Simulation summary

compound	symmetry	system	method	remark	result	lab value
MgSrSe2	R-3m, #166	(0001)-plane biaxial strain: +1.5%	LDA	-	elastic strain energy 3.305 meV per atom; avg. in-plane stress (+ = tension) 1.482 GPa	-
MgCaSi2Ge	Pm, #6	-	PBEsol	-	cell volume per atom 23 Å3/atom	-
zinc-blende cadmium sulfide	-	-	vdW-DF2	-	cell volume per atom 28 Å3/atom	volume 24.81 Å³/atom (diffraction)
SnGeSTe	Pm, #6	(100)-plane biaxial strain: -1%	optB86b-vdW	-	cell volume per atom 28 Å3/atom	-
CdAuCsSe2	Cmme, #67	-	PET-OMAD-S (machine-learned potential)	-	minimum optical phonon frequency ω_min at the Γ point (imaginary modes negative) 29.62 cm⁻¹	-
KNa2LaI6	R3	+1.5% biaxial strain in the (0001) plane	PBE0	-	theoretical VBM–CBM gap 5.2 eV	-
GaAl3W4Zr4	Amm2, #38	-	HSE06	-	electronic DOS in a window of about ±0.4 eV centered on the Fermi energy 0.374 states/eV per atom	-
Si5C4Ge	I-4	-	r2SCANh	-	cell volume per atom 12 Å3/atom	-
ZnBe3Se4	P-43m, #215	at 12 gigapascals	LDA	-	theoretical VBM–CBM gap 2.3 eV	-
Al2Te4Se	I4/m, #87	-	TASK	-	effective mass of electrons 0.51 m₀	-
IrTa	P4/mmm, #123	-	PBEsol	without LO-TO splitting	highest phonon wavenumber at q = 0 (without LO–TO splitting) 179 cm⁻¹	-
InAlSb2	P-4m2	-	MS0	-	theoretical lowest direct bandgap 0.789 eV	-